Crystal	Space group	System	Method	Remark	Volume per atom [Å^3/atom]	experimental value
MgScAlTe4	I-4	+1% uniaxial strain along [110]	SevenNet-0 (machine-learned potential)	-	35.1	-
C₁₈H₁₂N₂S₂	No. 5	-	MACE-MPA-0+D3(BJ) (machine-learned potential)	-	10.8	volume = 11.02 Å³/atom (100 K, diffraction)
Rh₃ReAs₄	No. 6	-2% (001) biaxial strain	r2SCAN meta-GGA	-	15.4	-
4H-Ag	P63/mmc	-1% uniaxial strain along [11-20]	GFN1-xTB (tight binding)	-	18.9	unstrained Ag (P63/mmc): volume = 18.04 Å³/atom (diffraction)
TaNbAs2	Imm2	-1.2% biaxial strain in the (001) plane	r2SCAN meta-GGA	-	17.3	-
CoPt	P-3m1	-	SevenNet-l3i5 (machine-learned potential)	doubtful: it relaxed to a cell whose proportions differ from the given one's by over 8%	14.0	CoPt (P4/mmm): volume = 13.34 Å³/atom (diffraction)
In₇GaAs₄P₄	No. 6	-	PET-OMat-S (machine-learned potential)	-	27.3	-
FePd₈Cu₂	No. 12	-	r2SCAN meta-GGA	-	14.2	-
Ga₃B₂SbN₃As₃	No. 157	-	MACE-MPA-0 (machine-learned potential)	-	15.4	-
ordered Sn₀.₅Si₀.₅O₂	No. 149	+1.5% (0001) biaxial strain	r2SCAN meta-GGA	-	19.8	-
Au₂AgIn	No. 139	-	r2SCAN meta-GGA	-	18.4	-
Ba4Zn2PNAs2	Pm	-	DFT (PBEsol)	-	27.8	-
KTaO3	Pm-3m	-	DFT (PBEsol)	-	12.7	volume = 12.69 Å³/atom (298 K, diffraction)
FeAlGe	Pnma	-	DFT (PBEsol)	-	12.9	-
Zr2HfS2Se4	P3m1	-0.75% biaxial strain in the (0001) plane	rVV10	-	24.7	-
ordered PbS₀.₅Te₀.₅	No. 10	-	DFT (PBEsol)	-	29.7	-
MnAu8Cu2	C2/m	-0.75% biaxial strain in the (100) plane	r2SCAN meta-GGA	-	16.3	-
Au2CuAlTe4	Aem2	at 1.5 GPa	r2SCAN meta-GGA	-	27.9	-
Y₉Al₃SO₂	No. 164	+0.75% [0001] uniaxial strain	r2SCAN meta-GGA	-	22.9	-
V₂Pd	No. 65	-	BEEF-vdW	-	14.2	-
C8H9NOTe	P-1	at 1.5 GPa	HSE06+D3(BJ)	-	9.8	-
SrPdF₅	No. 71	-	r2SCAN meta-GGA	-	17.0	-
Mo₂W₂PdPt₇	No. 25	-0.75% (001) biaxial strain	PET-OMat-S (machine-learned potential)	-	15.2	-
A15 Zr₃Au	-	-	MACE-MPA-0 (machine-learned potential)	-	20.6	volume = 20.64 Å³/atom (diffraction)
chromium gallium carbide MAX phase	-	-	SevenNet-0 (machine-learned potential)	-	11.2	-
YCu₂BiO₂Se₂	No. 35	Cmm2 ordering	r2SCAN meta-GGA	-	16.8	-
SrMoS₄	No. 141	-	HSE06 hybrid DFT	-	29.4	-
SnCd₃Se₄	No. 139	-	r2SCAN meta-GGA	-	24.0	-
Ca₂TeF₂	No. 164	-1.5% (112̄0) biaxial strain	DFT (PBEsol)	-	20.0	-
GeSn6C	Amm2	-	r2SCAN meta-GGA	-	28.3	-
silver dimolybdate	No. 2	-1% (100) biaxial strain	HSE06 hybrid DFT	-	14.2	unstrained Ag2Mo2O7 (P-1): volume = 13.36 Å³/atom (diffraction)
CaAg₆Sn₂	No. 123	-	DFT (PBEsol)	-	20.7	-